| crystal | space group | case | method | remark | result | measured |
|---|---|---|---|---|---|---|
| davemaoite (CaSiO3) | Pm-3m, #221 | -1.5% biaxial strain in the (001) plane | SevenNet-0 (machine-learned potential) | - | mean atomic volume 9 Å³ per atom | unstrained CaSiO3 (P-1): volume 13.26 Å³/atom (diffraction) |
| CH8N4O4S | P-1, #2 | at 0.5 GPa | HSE06+D3(BJ) | doubtful | hole eff. mass (directional harmonic avg.) 4.427 m_e | - |